DFT results

| Compound | Symmetry | Case | Functional | Remark | Highest phonon wavenumber at q = 0 (without LO–TO splitting) [cm⁻¹] | lab value |
|---|---|---|---|---|---|---|
| Rh3Pt | P-6m2 | - | PET-OMAD-S (machine-learned potential) | without LO-TO splitting | 245 | - |
| vacancy-ordered double perovskite Rb<sub>2</sub>PdBr<sub>6</sub> | - | - | GGA-PBEsol | without LO-TO splitting | 260 | - |
| tetragonal Fe<sub>2</sub>ZrSi<sub>2</sub> | #139 | - | GGA-PBEsol | without LO-TO splitting | 468 | - |
| cubic SrF<sub>2</sub> | - | under 10 GPa pressure | GGA-PBEsol | without LO-TO splitting | 338 | SrF2 (fluorite, Fm-3m) at ambient pressure: highest zone-centre phonon = 383 cm⁻¹ (300 K) |
| tetragonal AgLi | #141 | in the unit cell of AgAl | DFT-LDA | without LO-TO splitting | 375 | - |
| rhombohedral ordered InP<sub>0.5</sub>As<sub>0.5</sub> | #166 | - | GFN1-xTB (tight binding) | without LO-TO splitting | 284 | - |
| trigonal Pb<sub>2</sub>CdSTe<sub>2</sub> | #164 | - | PET-OMAD-S (machine-learned potential) | without LO-TO splitting | 182 | - |
| monoclinic B<sub>2</sub>NP | #8 | - | DFT-LDA | without LO-TO splitting | 1096 | - |
| O3-LCO | - | (0001)-plane biaxial strain: +1.5%, cell clamped out of plane | GGA-PBEsol | without LO-TO splitting | 570 | unstrained LiCoO2 (rhombohedral layered, R-3m): highest zone-centre phonon = 595 cm⁻¹ (Raman spectroscopy) |
| B1 YN | - | - | GGA-PBEsol | without LO-TO splitting | 185 | - |
| tetragonal ordered AlP<sub>0.75</sub>As<sub>0.25</sub> | #115 | - | PET-MAD-S 1.6 (machine-learned potential) | without LO-TO splitting | 469 | - |
| c-BN | - | under 10 GPa pressure | PET-OMAD-S (machine-learned potential) | without LO-TO splitting | 1060 | BN (zinc blende (cubic), F-43m) at ambient pressure: highest zone-centre phonon = 1056 cm⁻¹ (Raman scattering) |
| C49 TiSi2 | Cmcm | - | PET-OMAD-S (machine-learned potential) | without LO-TO splitting | 458 | - |
| AgAl | I41/amd | - | GGA-PBEsol | without LO-TO splitting | 268 | - |
| rhombohedral ordered Sc<sub>0.5</sub>In<sub>0.5</sub>N | #166 | - | GGA-PBEsol | without LO-TO splitting | 609 | - |
| cubic Ir<sub>2</sub>Sb | #225 | - | r²SCAN | without LO-TO splitting | 227 | - |
| hcp Sc | P63/mmc | - | GGA-PBE | without LO-TO splitting | 230 | highest zone-centre phonon = 230.5 cm⁻¹ (inelastic neutron scattering) |
| B2 AuY | #221 | - | GGA-PBEsol | without LO-TO splitting | 104 | - |
| Nb2HfCN2 | I4/mmm | - | GGA-PBEsol | without LO-TO splitting | 629 | - |
| trigonal TiMoC | #156 | - | GGA-PBEsol | without LO-TO splitting | 674 | - |
| hexagonal AgIn | #187 | - | GGA-PBEsol | without LO-TO splitting | 159 | - |
| tetragonal TaMo<sub>2</sub> | #139 | - | PET-OMAD-S (machine-learned potential) | without LO-TO splitting | 266 | - |
| orthorhombic HfPtSi | #62 | - | PET-OMAD-S (machine-learned potential) | without LO-TO splitting | 381 | - |
| AlB2-type MgB<sub>2</sub> | - | (11-20) biaxial strain, ε = -0.8% | GGA-PBEsol | without LO-TO splitting | 701 | - |